- BeSe3Zn2 in P3m1, #156: PBE0+SOC computed electronic band gap 3.44 eV
- LaY3Zn3Ga in R3m: DFT (PBEsol) computed electronic band gap 0.00 eV
- Ga3NbTi4 in I4/mmm, #139, (100) surface, slab thickness = 6.5 Å: HSE06 hybrid DFT computed electronic band gap 0.00 eV
- Hf3Zr3S2Se10 in Cm: r²SCAN+D3(BJ) computed electronic band gap 0.77 eV
- Ba2Sr3Pd in Immm: HSE06 hybrid DFT computed electronic band gap 0.00 eV
- SrCa4O5 in C2/m, (010) surface, 5.1 Å film: r²SCAN+D3(BJ)-ATM computed electronic band gap 1.83 eV
- hexagonal diamond elemental silicon: HSE06 hybrid DFT computed electronic band gap 0.99 eV; vs experiment: band gap 1.2 eV (4-layer polytype, optical transmission)
- CuHgO2 in C2/m, #12: HSE06 hybrid DFT (remark: doubtful) computed electronic band gap 1.60 eV
- NaNiO2 in P21/c, (010) surface, 9.0 Å film: r2SCAN meta-GGA computed electronic band gap 0.32 eV
- B2Ga2InP5 in R3m, #160: HSE06 hybrid DFT computed electronic band gap 0.77 eV
- GeIrMgRu in F-43m, #216: MS1 computed electronic band gap 0.00 eV
- BCGa2Zr4 in P2/m, #10: HSE06 hybrid DFT computed electronic band gap 0.00 eV
- F6FeMgSn in C2, #5, (100) surface, slab thickness = 7.9 Å: PBEsol+DMFT computed electronic band gap 4.45 eV
- AlAsCa2Ge in P21/m, #11, (010) surface, slab thickness = 12.7 Å: DFT (PBEsol) computed electronic band gap 0.41 eV
- Ag3Al2Cu3 in Pmm2, #25: HSE06 hybrid DFT computed electronic band gap 0.00 eV
- CuGdIn in P-62m, #189: r2SCAN meta-GGA (remark: doubtful: it relaxed to a cell whose proportions differ from the given one's by over 8%) computed electronic band gap 0.00 eV
- FrI2K in R-3m, #166, (10-10) surface, slab thickness = 12.0 Å: HISS computed electronic band gap 3.60 eV
- Ba2Cu6P3 in P-62m, (10-10) surface, 6.7 Å film: HSE06 hybrid DFT computed electronic band gap 0.00 eV
- AsIrZr in P-6m2, #187, (11-20) surface, slab thickness = 8.7 Å: r2SCAN meta-GGA computed electronic band gap 0.00 eV
- CrF6Tl2 in P-3m1, #164, (10-11) surface, slab thickness = 10.4 Å: HISS computed electronic band gap 2.79 eV
- CdLi2Mg3Sc2Te8 in C2, #5: r²SCANh computed electronic band gap 2.90 eV
- CoPTe in Pca21, #29: HSE06 hybrid DFT computed electronic band gap 1.02 eV
- Pd4Bi3 in I4/mmm, (101) surface, 3.5 Å film: HSE06 hybrid DFT computed electronic band gap 0.00 eV
- Al2Ga3InP6 in C2, #5: PBEsol+D3(BJ) computed electronic band gap 1.51 eV